DFT results

At the HSE12 level, Br2C18F10N2S2 (space group P21/c) shows a computed bandgap of 3.49 eV.

According to DFT-LDA, C20H12F2N4O4 (space group C2/c) (biaxially strained by +1.5% in the (100) plane, cell otherwise fixed) has a computed bandgap of 1.43 eV.

At the GGA-PBEsol level, SSe2Sn4Te (space group P4/mmm) (lattice fixed to that of Pb4SSe2Te) shows a computed bandgap of 0.00 eV.

In the lab, unstrained CdS (P63mc) shows a band gap of 2.42 eV. According to HLE17, rock-salt CdS ((110) in-plane biaxial strain of -4.5%) has a computed bandgap of 0.92 eV.

According to HSE, Co4HfIn4Pd4Zr3 (space group P-43m) (lattice fixed to that of HfZr3Co4Ni4In4) has a computed bandgap of 0.00 eV.

According to DFT-LDA, indium zirconium chloride (In2ZrCl6) (space group P-31m) (at p = 4.5 GPa) has a computed bandgap of 1.02 eV.

According to PBEsol+DMFT, BaLaNiO6Ru (space group I-4) has a computed bandgap of 1.50 eV.

According to GGA-PBEsol, the Mn-Fe-Pt-Ni compound Mn2FePtNi2 (space group P4mm) has a computed bandgap of 0.00 eV.

At the GGA-PBEsol level, Cd2Hg2ZnSe5 (space group I-4m2) (-2% uniaxial strain along [001]) shows a computed bandgap of 0.00 eV.

According to GAM, palladium gallium chloride (PdGaCl6) (space group P-1) has a computed bandgap of 0.00 eV.

At the r²SCAN level, lead tin sulfide (Pb2SnS3) (space group Amm2) (-1% strain applied along the [001] axis) shows a computed bandgap of 0.97 eV.

At the GGA-PBEsol level, Fe2GeMn4Si (space group P-4m2) (remark: doubtful) shows a computed bandgap of 0.00 eV.

At the GW (G0W0 from r2SCAN) level, Cl6CsGeSb (space group P312) (lattice fixed to that of CsGeSbBr6) shows a computed bandgap of 4.75 eV.

At the HSE level, GaAlN2 (space group P3m1) (P3m1 order with 12% unlike pairs) shows a computed bandgap of 3.76 eV.

According to HSE, AlB4P2Sb3 (space group Fmm2) has a computed bandgap of 0.00 eV.

Experimentally, O4SnW (Pnna) has a band gap of 1.7 eV (α (orthorhombic), indirect, approximate). At the GGA-PBEsol level, alpha-O4SnW shows a computed bandgap of 0.98 eV.

According to optB88-vdW, C14H18Ag2Cl4As2 (space group C2/m) has a computed bandgap of 0.00 eV.

At the GW (G0W0 from HSE06) level, C2N4Si (space group Pn-3m) ((111) in-plane biaxial strain of +3.6%) (remark: doubtful: the step to a band edge, which was taken from another method's bands, may not hold here) shows a computed bandgap of 6.87 eV.

At the HSE03 level, barium gallium aluminum germanide (Ba2Ga3Al4Ge) (space group P-4m2) ((001) in-plane biaxial strain of +4.5%) shows a computed bandgap of 0.00 eV.

At the HSE level, cadmium mercury telluride (CdHg3Te4) (space group Pmn21) ((001) in-plane biaxial strain of -0.75%) shows a computed bandgap of 0.33 eV.

At the r²SCAN level, the Ru-Ir-Cu-Al compound RuIrCu2Al2 (space group Fmm2) shows a computed bandgap of 0.00 eV.

According to PBEsol+DMFT, D022 NbPd3 (space group I4/mmm) ((110) in-plane biaxial strain of -1.5%) has a computed bandgap of 0.00 eV.

Experiment gives unstrained AuIn2 (Fm-3m) a band gap of 0 eV (a metal, no gap). At the WC level, fluorite-type AuIn2 (biaxially strained by +3% in the (110) plane, cell otherwise fixed) shows a computed bandgap of 0.00 eV.

According to r²SCAN, tantalum vanadium carbide (TaV2C2) (space group R-3m) ((11-20) in-plane biaxial strain of +0.8%) has a computed bandgap of 0.00 eV.

At the HISS level, Co2Ga2Ir2MnZn (space group P4mm) shows a computed bandgap of 0.00 eV.

At the DD-r2SCANH level, aluminum niobium oxide (Al3NbO7) (space group Pnma) shows a computed bandgap of 5.36 eV.

According to HISS, Sc4SbTe4 (space group C2/m) (-1% uniaxial strain along [001]) has a computed bandgap of 0.00 eV.

According to MS2, MgNb2O5 (space group Cmcm) has a computed bandgap of 0.30 eV.

At the WC level, the Sc-Hf-Ni-Al compound ScHfNi4Al2 (space group P-6m2) shows a computed bandgap of 0.00 eV.

At the HSE12 level, the Pd-Al compound Pd7Al (space group I4/mmm) shows a computed bandgap of 0.00 eV.

At the HSE level, Ti2MoGe6 (space group C222) (on the lattice of V2MoGe6) shows a computed bandgap of 0.00 eV.

According to B3PW91, BrF3PdTl2 (space group Amm2) ([001]–[100] shear strain: +4.5%) has a computed bandgap of 3.20 eV.